| crystal | symmetry | system | lab value | method | remark | result |
|---|---|---|---|---|---|---|
| MoIn₃₁Sn₁₆S₁₆ (molybdenum indium tin sulfide) | P2 | - | - | r2SCAN+rVV10 | - | density 5.22 g/cm³; energy above competing phases 116 meV/atom; cohesive energy 3.26 eV/atom; states at Fermi level 0.00 per eV per atom |
| monoclinic ZrMo₂O₈ | C2/c | - | - | r2SCAN | - | depth of the self-trapped hole's level 1.63 eV; hole self-trapping energy 0.53 eV |
| 9R-BaMnO₃ | - | - | - | HSE06 | - | calculated least direct gap 3.59 eV; calculated band gap with spin-orbit coupling 3.56 eV |
| BaZrO₃ (barium zirconium oxide) | P6₃/mmc | - | BaZrO3 (cubic perovskite, Pm-3m): formation enthalpy = -1780 kJ/mol (powder, 298.15 K, emf third-law analysis combined with binary oxide data) | r2SCAN | - | formation energy -3.5 eV per atom |
| Ta₁₁MoSi₂₄ (tantalum molybdenum silicide) | C2 | (131̄) surface plane | - | r2SCAN | - | surface energy 2.3 J/m² |
| LaPd₂Ge₂ (lanthanum palladium germanide) | I4/mmm | (105) surface plane | - | r2SCAN | - | surface energy 1.1 J/m² |
| Mg₃Cd₈ZnTe₁₂ (magnesium cadmium zinc telluride) | P1 | - | - | HSEsol | - | formation energy -0.7 eV per atom |
| Ge2 Te3 | R3̄m | - | - | r2SCAN+rVV10 | - | bulk modulus 34 GPa |
| O3 Sb1 Sr1 | P2₁/c | - | - | r2SCAN | - | density 5.97 g/cm³; energy above competing phases 128 meV/atom; cohesive energy 4.77 eV/atom |
| HgGa₂O₄ (mercury gallium oxide) | Fd3̄m | - | - | r2SCAN | - | volume 12 Å³ per atom |
| ScIrGe | Pnma | - | - | r2SCAN | - | formation energy -1.0 eV per atom |
| chalcopyrite BeSiAs2 | I-42d | - | - | HSE06 | - | formation energy -0.3 eV per atom |
| KSr₂BiF₈ (potassium strontium bismuth fluoride) | I4/mmm | - | - | HSE06 | - | bulk modulus in HSE06 65 GPa; shear modulus in HSE06 30 GPa; Young's modulus in HSE06 78 GPa |
| Zn4Te3Se | Pmm2 | - | - | HSE06 | - | calculated band gap 2.0 eV |
| Ge5 Te6 | R3̄m | - | - | r2SCAN+rVV10 | - | formation energy 0.0 eV per atom |
| Fe₅Ir₄ intermetallic | I4/mmm | (301) surface plane | - | RPBE | - | adsorption energy of H by RPBE -0.50 eV; adsorption energy of S by RPBE -1.74 eV; adsorption energy of H less that of S by RPBE 1.23 eV |
| CoRu₃ intermetallic | P6₃/mmc | (202̄1) surface plane | - | r2SCAN | - | work function 5.0 eV |
| Nd3Zn4Si4 | Immm | - | - | revTPSS | 4f moments left out | net magnetic moment 0.0 μB per atom |
| CsNd₂CuSe₄ (cesium neodymium copper selenide) | Cmcm | neutral Cu vacancy | - | r2SCAN | 4f moments left out | change of the net moment by a vacancy 0.00 μB |
| ZnV₃O₇ (zinc vanadium oxide) | Pnma | - | - | r2SCANh | the magnetic order is undecided | net magnetic moment 0.3 μB per atom |
| Ca₄₇FeSn₁₆O₁₆ (calcium iron tin oxide) | Cm | - | - | r2SCAN | - | density 3.82 g/cm³; energy above competing phases 31 meV/atom; cohesive energy 4.26 eV/atom; states at Fermi level 0.01 per eV per atom |
| Ba₂CdTe₃ (barium cadmium telluride) | Pnma | neutral Te vacancy, Te-rich | - | r2SCAN+rVV10 | - | formation energy 2.6 eV |
| B6 Si1 | R3̄m | - | B6 Si1 (Pnnm): density = 2.47 g/cm³ (specific gravity) | r2SCAN | - | density 2.38 g/cm³; energy above competing phases 72 meV/atom; cohesive energy 5.93 eV/atom; states at Fermi level 0.22 per eV per atom |
| AgFeMo2O8 | C2/m | - | - | r2SCAN+rVV10 | - | largest atomic moment 3.89 μB; magnetisation 0.00 T; lead of parallel spins over the best other order -10 meV per magnetic atom |
| Ca1 O6 Sb2 | P4₂/mnm | - | - | r2SCAN+rVV10 | - | net magnetic moment 0.0 μB per atom |
| I2 Mg1 O6 | P3 | - | - | r2SCAN+rVV10 | - | shear modulus 29 GPa; Young's modulus 72 GPa |
| Ag3 Ge1 O4 | P4̄3n | - | - | r2SCAN | - | elongation of the equilibrium shape 1; flatness of the equilibrium shape 1; share of the equilibrium shape on its main form of face 71 %; mean surface energy of the equilibrium shape 0.607 J/m²; formation energy of a 5 nm particle -0.696 eV per atom; sphericity of the equilibrium shape 0.94 |
| Cs1 O6 Sc1 Se2 | Pnma | - | volume = 17.12 Å³/atom (298 K, diffraction) | r2SCAN+rVV10 | - | volume 17 Å³ per atom |
| ZnBe2Se3 | Cc | - | - | HSE06 | - | calculated band gap 3.5 eV |
| Ni₄InSb (nickel indium antimonide) | Cmcm | (010) surface plane | - | PET-MAD, on structures that it relaxed and DFT didn't | on (010), next to Ni | energy of H2's fragments side by side by a learned potential, which relaxed the structures -0.27 eV |
| BaCu2S2 | Pnma | - | - | r2SCAN | - | net magnetic moment 0.0 μB per atom |
| Rb₂HgSe₂ (rubidium mercury selenide) | Ibam | (101) surface plane | - | r2SCAN+rVV10 | - | surface energy 0.3 J/m² |